At the SevenNet-l3i5 (machine-learned potential) level, berlinite (aluminium orthophosphate) in No. 152 shows a mean atomic volume of 13.8 Å3/atom. In experiments on it, the volume is 12.86 Å³/atom (diffraction).